First-principles data

NiSrF₆ [R3̄, No. 148] by evGW0@r2SCAN => theoretical band gap 6.38 eV
Rh₃Si [I4/mcm, No. 140] by DFT (PBEsol) => theoretical band gap 0.00 eV
BaSrPb2O6 [I-42m] by DFT (PBEsol) (remark: doubtful: the gap is so narrow that the bands may be crossed or inverted) => theoretical band gap 0.14 eV
ordered Sc₀.₅Al₀.₅N [P4/mmm, No. 123], (001)-plane biaxial strain: -0.8% by DD-r2SCANH => theoretical band gap 1.74 eV
AlNb [P4/nmm, No. 129] by OFR2 => theoretical band gap 0.00 eV
AlGaCu [F4̄3m, No. 216] by HISS => theoretical band gap 0.00 eV
Mo2AlSb3 [P-4m2] by HSE06 hybrid DFT => theoretical band gap 0.00 eV
BaPbZr2O6 [Imm2] by HSE12 => theoretical band gap 5.17 eV
HfSeH₂ [R3m, No. 160], -2.25% (0001) biaxial strain, out-of-plane dimension fixed by HSE06 hybrid DFT => theoretical band gap 0.97 eV
CuSc₃O₆ [P1̄, No. 2], (010)-plane biaxial strain: -1.5% by HSE06 hybrid DFT => theoretical band gap 2.35 eV
NiAs-type niobium monosulfide, under uniaxial strain of +2% in the [11̄00] direction by mBEEF => theoretical band gap 0.00 eV
α-IrV [Cmmm, No. 65], uniaxial ε_[100] = -1.5%, ε_⊥ = 0 by PBEsol+SOC => theoretical band gap 0.00 eV
ordered Sr₀.₇₅Ca₀.₂₅Br₂ [I4/mmm, No. 139], under uniaxial strain of -1.5% in the [001] direction by GW (G₀W₀@r2SCAN) => theoretical band gap 6.27 eV
ordered Nb₀.₂₅Ta₀.₇₅ [Immm, No. 71], pressure: 8 GPa by DFT-LDA => theoretical band gap 0.00 eV
D022 vanadium trialuminide, (110)-plane biaxial strain: +0.5% by HSE06 hybrid DFT => theoretical band gap 0.00 eV
chalcopyrite silver gallium telluride by PBE0 => theoretical band gap 1.76 eV; vs experimental value: band gap = 1.32 eV (chalcopyrite, 300 K)
PdW₄Si₅ [P4/mmm, No. 123] by vdW-DF-C09 => theoretical band gap 0.00 eV
AgNi₃Fe₂ [P4/mmm, No. 123] by MS-PBEl => theoretical band gap 0.00 eV
SeO2 [P212121] by DD-RSH-CAM => theoretical band gap 5.75 eV
Ni₂LiNaO₄ [P1̄, No. 2] by HSE06 hybrid DFT => theoretical band gap 1.97 eV
Na2YSbTe4 [P2/m] by HSE06 hybrid DFT => theoretical band gap 1.42 eV
Al₃V₂ [P4/m, No. 83], lattice parameters set to Ti₂Al₃ values by HSE06 hybrid DFT => theoretical band gap 0.00 eV
Sn₄Au₂Pd [R3̄m, No. 166] by r2SCAN+SOC => theoretical band gap 0.00 eV
wurtzite gallium phosphide, (112̄0)-plane biaxial strain: +1.5% by rMS-RPBEl => theoretical band gap 1.54 eV; vs experimental value: GaP (P63mc): band gap = 2.19 eV (nanostructure, film, 10 K, photoluminescence excitation)